Calculated properties

## OSc2 (P6_3mc, no. 186), on the lattice of Sc2N
PBEsol results
resistivity at 300 K: 114.9 μΩ cm

## Cu2Y2Zn (Immm, no. 71)
r²SCAN results
resistivity at 300 K: 48.9 μΩ cm

## NZnZr2 (R-3m, no. 166)
r²SCAN results
resistivity at 300 K: 38.5 μΩ cm

## Pt3Ru (I4/mmm, no. 139), on the lattice of RuIr3
r²SCAN results
resistivity at 300 K: 8.1 μΩ cm

## Al3CuIrRu (P2/m, no. 10)
r²SCAN results
resistivity at 300 K: 10.4 μΩ cm

## Ge3C (P63mc)
r²SCAN results
resistivity at 300 K: 63.3 μΩ cm

## AgBa2Sr (P4/mmm, no. 123)
r²SCAN results
resistivity at 300 K: 40.6 μΩ cm

## CuRuW2 (Cmmm, no. 65), on the lattice of W2RuPt
r²SCAN results
resistivity at 300 K: 19.7 μΩ cm

## MgHf2C (R3m)
r²SCAN results
resistivity at 300 K: 24.9 μΩ cm

## Al2GaHf (I4/mmm, no. 139)
PBEsol results
resistivity at 300 K: 10.1 μΩ cm

## Mo2Nb3Ru2 (R-3m, no. 166)
r²SCAN results
resistivity at 300 K: 41.1 μΩ cm

## B2MoNb (Amm2, no. 38)
PBEsol results
resistivity at 300 K: 13.1 μΩ cm

## HfTaAlC (P-6m2), on the lattice of TiTaAlC
r²SCAN results
resistivity at 300 K: 21.9 μΩ cm

## full-Heusler Pd2ScSn
r²SCAN results
resistivity at 300 K: 47.3 μΩ cm
experiment: resistivity 86.38 μΩ cm (polycrystal, 300 K, ac van der Pauw four-probe)

## InY3 (P4/mmm, no. 123)
r²SCAN results
resistivity at 300 K: 86.5 μΩ cm

## GaMg2Sn (I4/mmm, no. 139), on the lattice of Mg2AlSn
r²SCAN results
resistivity at 300 K: 9.1 μΩ cm

## Ga2NP (P3m1, no. 156), +2.4% biaxial strain in the (10-10) plane
PBEsol results
remark: doubtful
resistivity at 300 K: 32.2 μΩ cm

## C2N2NbTa3 (Pmm2, no. 25)
PBEsol results
resistivity at 300 K: 49.8 μΩ cm

## VWZr (P4/nmm, no. 129)
r²SCAN results
resistivity at 300 K: 50.1 μΩ cm

## CSiVZr (P-3m1, no. 164)
PBEsol results
resistivity at 300 K: 24.9 μΩ cm

## BaCaAgAu2 (I-4m2)
PBEsol results
resistivity at 300 K: 18.2 μΩ cm

## CScSnZr (P6_3mc, no. 186)
r²SCAN results
resistivity at 300 K: 17.7 μΩ cm

## Al5Sr2Zn3 (P-4m2, no. 115)
PBEsol results
resistivity at 300 K: 17.5 μΩ cm

## β-tungsten diphosphide, +6.75% shear strain between [010] and [100]
r²SCAN results
resistivity at 300 K: 36.4 μΩ cm